{"formula": "Al2GeS", "sg": "I-42d", "case": "-1% biaxial strain in the (110) plane", "xc": "SG4", "volume per atom [Å^3/atom]": 21.3}
{"formula": "ordered YCo2Si0.5Ge0.5As", "sg": "Amm2", "xc": "WC", "calculated band gap Eg [eV]": 0.00}
{"formula": "MgScRhSn", "sg": "F-43m", "xc": "r2SCAN+rVV10", "E_form [eV atom⁻¹]": -0.55}
{"formula": "rock-salt zirconium nitride", "case": "+1.5% uniaxial strain along [111]", "measured": "ZrN (Fm-3m): plasma energy = 8.07 eV (film, 295 K, Drude-Lorentz fit to published optical spectra), plasma energy = 8.08 eV (film, Drude-Lorentz fit to a published dielectric function)", "xc": "PBEsol", "DOS within ~0.2 eV of EF [states/eV per atom]": 0.327, "mean Fermi velocity ⟨vF⟩ [10⁵ m/s]": 10.13, "direction-averaged Drude plasma frequency [eV]": 8.782, "unscreened plasma energy in the basal plane [eV]": 8.780, "intraband plasma energy for polarisation parallel to the c axis [eV]": 8.786, "ρ0λ averaged over transport directions [10⁻¹⁶ Ω m²]": 6.711}